{"compound": "AuGaAl", "system": "(110) film, about 11 Å thick", "method": "PBEsol", "E_vac − EF [eV]": 4.63}
{"compound": "MnSn2", "space_group": "I4/mcm", "system": "(101) surface, 4.1 Å film", "method": "PBE", "E_vac − EF [eV]": 4.30}
{"compound": "fcc Cu (111)", "system": "22.6 Å film", "method": "PBEsol", "E_vac − EF [eV]": 4.93, "lab value": "work function = 4.95 eV (fcc, (111) face)"}
{"compound": "MoReS2Se2", "space_group": "Cm", "system": "sheet, 1 layer", "method": "PBE+D3(BJ)", "remark": "doubtful", "E_vac − EF [eV]": 4.72}
{"compound": "PtS2 (110)", "space_group": "No. 205", "system": "10.3 Å film", "method": "r2SCAN", "E_vac − EF [eV]": 5.68}
{"compound": "HfTaC2", "space_group": "R-3m", "system": "(10-10) surface, 5.5 Å film", "method": "PBEsol", "E_vac − EF [eV]": 4.23}
{"compound": "Ag", "system": "(10-10) film, about 10 Å thick, with Au for the outermost Ag", "method": "PBEsol", "E_vac − EF [eV]": 4.97}
{"compound": "rutile NiF2", "space_group": "P42/mnm", "system": "(001) surface, 4.6 Å film", "method": "WC", "remark": "doubtful", "E_vac − EF [eV]": 5.12}
{"compound": "L12 Pt3Zn (111)", "system": "8.9 Å film", "method": "PBE", "E_vac − EF [eV]": 5.16}
{"compound": "ZrTi2N3", "space_group": "P-3m1", "system": "(10-10) surface, 5.4 Å film", "method": "PBE", "E_vac − EF [eV]": 4.07}
{"compound": "MgAl4 (010)", "space_group": "No. 2", "system": "14.1 Å film", "method": "LDA", "E_vac − EF [eV]": 3.93}
{"compound": "IrCoSi2", "system": "(001) film, about 9 Å thick, with Pt for the outermost Ir", "method": "PBE", "E_vac − EF [eV]": 4.78}
{"compound": "SnSi3CGe3 (010)", "space_group": "No. 8", "system": "7.6 Å film", "method": "BLYP", "E_vac − EF [eV]": 3.64}
{"compound": "Ta2Nb2Mo2C3", "space_group": "C2/m", "system": "(001) surface, 14.0 Å film", "method": "PBE", "E_vac − EF [eV]": 4.57}
{"compound": "RuIn3 (001)", "space_group": "No. 136", "system": "10.9 Å film", "method": "PBEsol", "E_vac − EF [eV]": 4.28}
{"compound": "delafossite PtCoO2 (11-20)", "system": "8.4 Å film", "method": "r2SCAN", "E_vac − EF [eV]": 4.68}